formula & space group & case & functional & result & experiment \\
\hline
InOCl & Pmmn & gap: own, wavelength: 2000, thickness: 500 & r2SCAN+rVV10 & theoretical absorption onset offset E$_{onset}$ − E$_{g}$ 0.55 eV; theoretical Kane energy E$_{P}$ of the lowest direct interband transition 0.44 eV; spread in the absorption edge across light polarizations 0.12 eV; abs. coeff. (2000 nm) 0.00 per μm; photovoltaic efficiency limit for an absorber thickness of 500 nm 0.9 %; refractive index at a wavelength of 2000 nm 1.92 & - \\
KBO$_{2}$ & R$\bar{3}$c & gap: HSE06, wavelength: 589, thickness: 500 & an independent-particle absorption spectrum (r2SCAN+rVV10, shifted to HSE06's gap) & theoretical absorption onset offset E$_{onset}$ − E$_{g}$ 0.74 eV; refractive index at a wavelength of 589 nm 1.55; birefringence value (Δn) at λ = 589 nm 0.080 & refractive index = 1.526 (hexagonal, at 589 nm, in the basal plane) \\
LiAlCl$_{4}$ & I$\bar{4}$ & gap: HSE06, wavelength: 589, thickness: 500 & an independent-particle absorption spectrum (r2SCAN+rVV10, shifted to HSE06's gap) & theoretical absorption onset offset E$_{onset}$ − E$_{g}$ 0.22 eV; spread in the absorption edge across light polarizations 0.00 eV; abs. coeff. (589 nm) 0.00 per μm; photovoltaic efficiency limit for an absorber thickness of 500 nm 0.0 %; refractive index at a wavelength of 589 nm 1.64; birefringence value (Δn) at λ = 589 nm 0.001 & - \\
RaHgTeS & Cmc2$_{1}$ & gap: own, wavelength: 589, thickness: 500 & DFT (r2SCAN) & theoretical absorption onset offset E$_{onset}$ − E$_{g}$ 0.03 eV; theoretical Kane energy E$_{P}$ of the lowest direct interband transition 3.29 eV; spread in the absorption edge across light polarizations 0.51 eV; abs. coeff. (589 nm) 10.88 per μm; photovoltaic efficiency limit for an absorber thickness of 500 nm 31.9 %; refractive index at a wavelength of 589 nm 3.05 & - \\
Ba$_3$LuO$_9$Sb$_2$ & Immm & gap: G0W0, wavelength: 297, thickness: 500 & an independent-particle absorption spectrum (r2SCAN, shifted to G0W0's gap) & theoretical absorption onset offset E$_{onset}$ − E$_{g}$ 0.14 eV; refractive index at a wavelength of 297 nm 2.39; birefringence value (Δn) at λ = 297 nm 0.928 & - \\
LuCdCCl & P-3m1 & gap: own, wavelength: 589, thickness: 500 & r2SCAN+rVV10 & theoretical absorption onset offset E$_{onset}$ − E$_{g}$ 0.15 eV; theoretical Kane energy E$_{P}$ of the lowest direct interband transition 0.23 eV; spread in the absorption edge across light polarizations 0.23 eV; abs. coeff. (589 nm) 4.81 per μm; photovoltaic efficiency limit for an absorber thickness of 500 nm 25.1 %; refractive index at a wavelength of 589 nm 3.28 & - \\
Cs$_{2}$CdGe$_{4}$ & Imm2 & gap: own, wavelength: 1550, thickness: 500 & r2SCAN+rVV10 & theoretical absorption onset offset E$_{onset}$ − E$_{g}$ 0.51 eV; theoretical Kane energy E$_{P}$ of the lowest direct interband transition 0.00 eV; spread in the absorption edge across light polarizations 0.10 eV; abs. coeff. (1550 nm) 0.00 per μm; photovoltaic efficiency limit for an absorber thickness of 500 nm 18.2 %; refractive index at a wavelength of 1550 nm 2.90 & - \\
brizziite (NaSbO$_{3}$) & - & gap: HSE06, wavelength: 589, thickness: 500 & an independent-particle absorption spectrum (r2SCAN, shifted to HSE06's gap) & theoretical absorption onset offset E$_{onset}$ − E$_{g}$ 0.41 eV; refractive index at a wavelength of 589 nm 1.78; birefringence value (Δn) at λ = 589 nm 0.060 & refractive index = 1.75 (powder, commercial grade, about 95% pure), size of the birefringence = 0.21 (at 589 nm, optically negative, rotary compensator) \\